Q: What does r²SCAN+D3(BJ) give for ordered W0.75Mo0.25S1.25Se0.75 in P3m1 (uniaxial ε_[11-20] = +1.6%, ε⊥ = 0) (remark: without LO-TO splitting)?
A: The highest optical phonon frequency at Γ is 462 cm-1.

Q: What does r²SCAN+D4 give for ordered Ba0.5Sr0.5CaOTe in P3m1 (remark: without LO-TO splitting)?
A: The highest optical phonon frequency at Γ is 555 cm-1.

Q: What does DFT (PBEsol) give for SrTiSb in I4/mmm (-0.5% biaxial strain in the (110) plane) (remark: without LO-TO splitting)?
A: The highest optical phonon frequency at Γ is 226 cm-1.

Q: What does MACE-MPA-0 (machine-learned potential) give for MoMnAl in I4mm (remark: without LO-TO splitting)?
A: The highest optical phonon frequency at Γ is 317 cm-1.

Q: What does DFT (PBEsol) give for YZr4O9 in P1 (under 7.5 GPa pressure) (remark: without LO-TO splitting)?
A: The highest optical phonon frequency at Γ is 683 cm-1.

Task: estimate the DFT (PBEsol) result for La2Pt4ZnAg3 in C222 (+2% biaxial strain in the (100) plane) (remark: without LO-TO splitting).
Answer: highest optical phonon frequency at Γ 188 cm-1

Task: estimate the r2SCAN meta-GGA result for L12 NiPt3 in Pm-3m (remark: without LO-TO splitting).
Answer: highest optical phonon frequency at Γ 201 cm-1

Q: What does r2SCAN meta-GGA give for MgLaNi2P2 in P-3m1 (remark: without LO-TO splitting)?
A: The highest optical phonon frequency at Γ is 311 cm-1.

Task: estimate the HSE06 hybrid DFT result for Ba2OsBiO6 in R-3 (under 3 GPa pressure) (remark: not the ground state; without LO-TO splitting).
Answer: highest optical phonon frequency at Γ 775 cm-1

Experiment gives unstrained ZrSiO4 (I41/a) a highest zone-centre phonon of 887 cm⁻¹ (298 K, Raman).
Task: estimate the DFT (PBEsol) result for scheelite-type zirconium orthosilicate ((001) in-plane biaxial strain of +2.4%, no out-of-plane cell relaxation) (remark: without LO-TO splitting).
Answer: highest optical phonon frequency at Γ 807 cm-1

Task: estimate the PET-OMat-S (machine-learned potential) result for NiRh2Al3 in P-3m1 (remark: without LO-TO splitting).
Answer: highest optical phonon frequency at Γ 322 cm-1

Q: What does PET-OMat-S (machine-learned potential) give for WMoNiAl in F-43m (remark: without LO-TO splitting)?
A: The highest optical phonon frequency at Γ is 301 cm-1.

Q: What does SevenNet-0 (machine-learned potential) give for Mn5Fe in Cmmm (remark: without LO-TO splitting)?
A: The highest optical phonon frequency at Γ is 274 cm-1.

Q: What does Stillinger-Weber (force field) give for Hg4STe3 in P3m1 (remark: without LO-TO splitting)?
A: The highest optical phonon frequency at Γ is 315 cm-1.

Q: What does DFT (PBEsol) give for CaGa2Sb2O7 in R32 (remark: without LO-TO splitting)?
A: The highest optical phonon frequency at Γ is 848 cm-1.

Q: What does WC give for Mg4RhAg in P4/mmm (remark: without LO-TO splitting)?
A: The highest optical phonon frequency at Γ is 346 cm-1.

Q: What does HSE06 hybrid DFT give for Y2Se3 (yttrium sesquiselenide) in R-3c (remark: without LO-TO splitting)?
A: The highest optical phonon frequency at Γ is 202 cm-1.

Q: What does DFT-LDA give for TiNiCuAl in F-43m (under 12 GPa pressure) (remark: without LO-TO splitting)?
A: The highest optical phonon frequency at Γ is 354 cm-1.

Task: estimate the DFT (PBEsol) result for CdZnSe2 in P-4m2 (+2% biaxial strain in the (001) plane, other dimensions held) (remark: without LO-TO splitting).
Answer: highest optical phonon frequency at Γ 186 cm-1

Task: estimate the SevenNet-0 (machine-learned potential) result for AgCuAl in P-6m2 (remark: without LO-TO splitting).
Answer: highest optical phonon frequency at Γ 279 cm-1

Task: estimate the r2SCAN meta-GGA result for ordered PbSe0.75S0.25 in Cm (remark: without LO-TO splitting).
Answer: highest optical phonon frequency at Γ 262 cm-1

Q: What does r2SCAN meta-GGA give for In3Al2PAs4 in R3m (remark: without LO-TO splitting)?
A: The highest optical phonon frequency at Γ is 371 cm-1.

Q: What does EAM (force field) give for TiNiPd2 in P4/mmm (at 6 GPa) (remark: without LO-TO splitting)?
A: The highest optical phonon frequency at Γ is 300 cm-1.

Task: estimate the DFT (PBEsol) result for Ir3Ga2Al in P4/mmm (remark: without LO-TO splitting).
Answer: highest optical phonon frequency at Γ 378 cm-1